Crystal & Space group & Case & Method & Remark & Result & observed \\
\hline
SbFeO3 & R3c, #161 & ferromagnetic configuration & PBE+U & - & largest spin moment on one atom 4.167 μB & - \\
TiO2 (titanium dioxide) & Fm-3m, #225 & fixed ZrO2 cell & LDA & - & mean electron mass 0.81 electron masses & unstrained TiO2 (anatase, I41/amd): electron mass = 1 m_e (single crystal) \\
MnLiS2 & R-3m, #166 & (10-10) biaxial strain, ε = -0.75% & PBE & not the ground state & lattice constant c 17.96 Å; density 3.249 g/cm³; mean distance to the nearest neighbour 2.484 Å; shortest distance from Mn to its first shell of neighbours 2.445 Å; longest distance from Mn to its first shell of neighbours 2.468 Å; strain normal to the (10-10) plane 0.524 % & - \\
KMgSb & P4/nmm & - & PBEsol & - & lowest optical phonon at the zone centre (negative if imaginary) 75.30 cm⁻¹ & - \\
double perovskite barium lutetium tantalate & - & - & PBEsol & - & density 8.284 g/cm³; mean distance to the nearest neighbour 2.204 Å; lattice constant a 8.352 Å; mean distance from the Lu site to its 6 nearest neighbours 2.184 Å & a = 8.376 Å (diffraction) \\
AgCoSi2 & Pmc21, #26 & (100) biaxial strain, ε = -3% & revPBE & - & density of states within about 0.2 eV of the Fermi level 0.350 states/eV per atom & - \\
La2ScV & Pmm2 & - & LDA & - & net moment 0.46 μB per atom & - \\
Hg4SSe3 & Cm, #8 & - & r2SCAN+D3(BJ)-ATM & - & computed band gap 0.00 eV & - \\
CdPbGeS4 & I-4, #82 & (001)-plane biaxial strain: +2.4%, cell clamped out of plane & HSE06@PBE & - & computed band gap 2.88 eV & - \\
NiCo2PtSi4 & Pm, #6 & fixed PtPd2NiSi4 cell & PBE & - & density of states within about 0.2 eV of the Fermi level 0.355 states/eV per atom & - \\
PbCs2O3 & Cmc21, #36 & - & PBEsol & - & lowest optical phonon at the zone centre (negative if imaginary) 43.33 cm⁻¹; mean electronic relative permittivity 4.077; long-wavelength refractive index (mean over directions) 2.019 & - \\
FeCrO3 & R32, #155 & - & PW91 & - & largest spin moment on one atom 3.791 μB & - \\
PbCaZr2O6 & P4/mmm & - & HSE06@PBE & - & computed smallest direct gap 4.524 eV & - \\
GaInSc3N5 & I4mm, #107 & uniaxial strain ε = +1% along [001] & PBE & - & volume 11.7 Å³ per atom & - \\
InYB2N4 & Cm, #8 & - & PBE & doubtful & mean electronic relative permittivity 6.373; long-wavelength refractive index (mean over directions) 2.524 & - \\
AgBiO2 & C2/c & - & PBEsol & - & mean electron mass 0.47 electron masses & - \\
PdTi2ZrSi4 & Pm, #6 & - & revPBE & - & computed band gap 0.00 eV & - \\
Ca2NH (calcium nitride hydride) & P-3m1, #164 & ε = -3% along [0001], all other strain components zero & PBEsol & - & static permittivity 15.8 & - \\
Sn3Au & P4/mmm, #123 & - & PBEsol & - & energy of formation 0.08 eV per atom & - \\
ilmenite-type NiMnO3 & R-3, #148 & (11-20) biaxial strain, ε = -0.8% & PBE+U & - & net moment 0.20 μB per atom & unstrained NiMnO3 (ilmenite, R-3): saturation moment per atom = 0.14 μB (approximate, per formula unit) \\
Ba2TiSnO6 & P4/mmm & - & PBE & - & volume 13.8 Å³ per atom & - \\
WMoS2Se2 & Cm & +1.6% uniaxial strain along [010] & PBE+D3(BJ) & - & lattice constant a 12.56 Å; lattice constant b 3.268 Å; lattice constant c 5.554 Å; density 7.401 g/cm³; mean distance to the nearest neighbour 2.446 Å; shortest distance from S to its first shell of neighbours 2.400 Å & - \\
WGe2SiO8 & P3, #143 & - & SevenNet-0 (machine-learned potential) & - & lowest optical phonon at the zone centre (negative if imaginary) -121.2 cm⁻¹ & - \\
rock-salt MgSe & Fm-3m & - & PBE & - & shear modulus (Hill average) 41.73 GPa; Young's modulus (Hill average) 102.0 GPa; elastic constant C11 115.2 GPa; elastic constant C12 34.16 GPa; elastic constant C44 42.54 GPa & - \\
fluorite-type CuAl2 & Fm-3m, #225 & (111) biaxial strain, ε = -0.5% & WC & - & density of states within about 0.2 eV of the Fermi level 0.280 states/eV per atom; mean Fermi velocity 11.27 10⁵ m/s & - \\
TiZrCa2O6 & Amm2, #38 & fixed Pb2ZrTiO6 cell & PBEsol & - & lowest optical phonon at the zone centre (negative if imaginary) -64.37 cm⁻¹; mean electronic relative permittivity 4.680 & - \\
AlScYN3 & Imm2, #44 & - & SevenNet-l3i5 (machine-learned potential) & - & lowest optical phonon at the zone centre (negative if imaginary) -216.4 cm⁻¹ & - \\
Y3LuO6 & R3 & +3.6% biaxial strain in the (0001) plane, other dimensions held & HSE06@PBE & - & computed band gap 5.62 eV & - \\
layered MnLi2O3 & C2/m, #12 & uniaxial strain ε = -1.6% along [010] & PBE+U & - & net moment 0.00 μB per atom & - \\
Pd3YN2I2 & Cc, #9 & (001) biaxial strain, ε = -1.5% & vdW-DF-C09 & - & computed band gap 0.00 eV & - \\
CdP2 (cadmium diphosphide) & I4122, #98 & +3% [110]/[001] shear strain & PBEsol & - & hole mass (harmonic mean over directions) 0.665 m_e; energy relative to the unstrained cell 2.565 meV/atom; shear stress 1.257 GPa & - \\
ZrSiC2 & R3m & - & PBEsol & - & computed smallest direct gap 0.969 eV & - \\